First-principles data

| Compound | Symmetry | Case | Functional | Remark | Result | measured |
|---|---|---|---|---|---|---|
| theta-copper dialuminide | - | - | OFR2 | - | V/N 14.3 Å^3/atom | volume = 14.96 Å³/atom (diffraction) |
| monoclinic BGSe | Pc | - | r2SCAN+D3 | - | V/N 26.2 Å^3/atom | volume = 26.01 Å³/atom (93 K, diffraction) |
| orthorhombic gadolinium aluminate | - | - | vdW-DF2 | - | calculated minimum direct band gap 2.98 eV | optical gap = 7.08 eV (host exciton energy) |
| Bi12TiO20 | I23 | on the r2SCAN structure | G₀W₀@r2SCAN | - | calculated minimum direct band gap 4.16 eV | - |
| alpha-cobalt | P6_3/mmc | - | LDA | - | lattice parameter a 2.429 angstrom; c-axis lattice parameter 3.919 angstrom | a = 2.51, c = 4.09 Å (hcp, 298 K) |
| hexagonal Pb1 Se2 Ta1 | P-6m2 | - | BLYP | - | longitudinal velocity of sound 3.06 km s⁻¹; shear sound velocity 1.65 km s⁻¹; Debye temperature 176 K | Debye temperature = 161 K (from the low-temperature heat capacity, on a single crystal) |
| monoclinic As1 Se2 Tl1 | P2_1/c | structure relaxed with r2SCAN+rVV10 | HSE06 with spin-orbit coupling | - | calculated band gap 1.41 eV | - |
| kagome Fe3Sn2 | - | - | PBE | - | spin magnetic moment of Fe 2.16 μ_B | ordered moment = 2.02 μB (rhombohedral, for Fe, 4.2 K) |
| cubic rubidium hexaiodotellurate | Fm-3m | - | HSE06 | - | V/N 46.2 Å^3/atom | - |
| orthorhombic BaZn2As2 | - | - | PBEsol | - | ΔEf -0.69 eV per atom | - |
| half-Heusler titanium nickel tin | F-43m | - | rVV10 | - | longitudinal velocity of sound 5.48 km s⁻¹; shear sound velocity 3.05 km s⁻¹; Debye temperature 388 K | Debye temperature = 417 K (calorimetric, low-temperature specific heat) |
| orthorhombic potassium perchlorate | Pnma | - | PBE0 | - | εs 6.9 | static permittivity = 5.9 (orthorhombic) |
| B2 MgAg | Pm-3m | - | r2SCAN, Reuss's bound at 300 K | - | K0 65 GPa | bulk modulus = 68.6 GPa (beta', single crystal, 77 K, from single-crystal elastic constants) |
| rock-salt SrS | Fm-3m | - | PBEsol | - | calculated minimum direct band gap 2.77 eV | smallest direct gap = 4.83 eV (NaCl type, single crystal, 2 K, direct gap at X point) |
| 1T-titanium diselenide | P-3m1 | - | LAK | - | V/N 24.1 Å^3/atom | volume = 21.60 Å³/atom (diffraction) |
| wolframite indium tantalate | - | - | vdW-DF2 | - | ΔEf -2.62 eV per atom | - |
| manganese aluminate spinel | - | - | HSE06+D3 | D3 may have made this false; in its own antiferromagnetic order | net magnetization 0.00 μB/atom | - |
| cubic thallium manganese chloride | - | - | optB88-vdW | - | elastic stiffness constant C33 65.7 GPa; elastic stiffness constant C44 17.8 GPa; elastic stiffness constant C66 17.8 GPa | - |
| vacancy-ordered double perovskite cesium hexabromostannate | Fm-3m | - | r²SCAN | - | lattice parameter a 10.981 angstrom | a = 10.826 Å (cubic vacancy-ordered perovskite, powder XRD) |
| orthorhombic heptachromium tricarbide | - | - | OFR2 | - | V/N 9.2 Å^3/atom | volume = 9.63 Å³/atom (diffraction) |
| Os2Si3 | Pbcn | - | PBEsol | - | lattice parameter a 11.133 angstrom; b lattice parameter 8.965 angstrom; c-axis lattice parameter 5.574 angstrom | a = 11.094, b = 8.927, c = 5.551 Å (diffraction, on the paper's own axes) |
| monoclinic ordered Ba0.6Sr0.4TiO3 | C2/m | - | r2SCAN+D4 | - | ΔEf -3.47 eV per atom | - |
| trigonal tellurium | P3_121 | - | vdW-DF-cx | - | calculated band gap 0.00 eV | band gap = 0.33 eV (298 K) |
| monoclinic S3 Sn1 Tl2 | C2/m | - | PBE0 | - | calculated band gap 2.36 eV | band gap = 1.44 eV (indirect) |